Simulation summary

[PBE] Ge2Si5C (space group Pm): cell parameter a = 6.466 Å, unit cell dimension b = 3.708 Å, c = 6.508 Å, D_calc = 3.357 g/cc, mean NN distance = 2.193 Å, β angle of the conventional unit cell = 109.3 degrees
[PBE] Tm2YNi (space group Pnma): cell parameter a = 6.795 Å, unit cell dimension b = 9.454 Å, c = 6.254 Å
[PBE] AlTaO4 (aluminum tantalum oxide) (space group C2/m), +4.5% uniaxial strain parallel to [010]: cell parameter a = 12.07 Å, unit cell dimension b = 3.984 Å, c = 6.460 Å, D_calc = 6.081 g/cc, mean NN distance = 1.878 Å, shortest center-to-vertex distance in the Al coordination polyhedron = 1.829 Å; vs measured: AlTaO4 (C2/m): a = 12.135, b = 3.776, c = 6.449 Å (database entry for the structure in Z. Anorg. Allg. Chem. 596, on the paper's own axes); unstrained AlTaO4 (alumotantite, Pbcn): density 7.47 g/cm³
[PBE] CaCdAsI (space group Pmm2), under 1 GPa: cell parameter a = 4.627 Å, unit cell dimension b = 4.905 Å, c = 6.693 Å, D_calc = 3.873 g/cc, mean NN distance = 2.759 Å